1. cubic K<sub>3</sub>Bi: DFT-PBE calculated energy gap 0.18 eV
2. cubic CdS (F-43m): revPBE+D3 (remark: without LO-TO splitting) highest phonon wavenumber at q = 0 (without LO–TO splitting) 250 cm⁻¹ [experiment: CdS (F-43m): highest zone-centre phonon 246 cm⁻¹ (film, 4.1 nm, 100 K, in situ resonant Raman)]
3. WMo3 (Cmmm), -1.5% uniaxial strain along [010]: DFT-r2SCAN atomic volume 15.7 A^3/atom
4. TaHf<sub>2</sub>Si<sub>3</sub>C<sub>6</sub> (P3m1): DFT-PBEsol calculated energy gap 0.00 eV